Simulation summary

1. monoclinic Ni<sub>3</sub>S in C2/m, No. 12, under 15 GPa: SOGGA volume 10.5 Å³ per atom
2. tetragonal Ga<sub>2</sub>Se<sub>2</sub>Te in I4<sub>1</sub>md, No. 109, biaxial ε<sub>∥</sub> = +1.5%, (001) plane: PBEsol volume 28.8 Å³ per atom; vs expt.: unstrained Ga2Se2Te (I41md): volume = 28.26 Å³/atom (diffraction)
3. hexagonal ReTe<sub>2</sub> in P6<sub>3</sub>/mmc, No. 194: r2SCAN+rVV10 volume 26.4 Å³ per atom
4. tetragonal MgSn<sub>2</sub>O<sub>3</sub> in P4mm, No. 99: HSE06+D3(BJ) calculated smallest direct gap 2.312 eV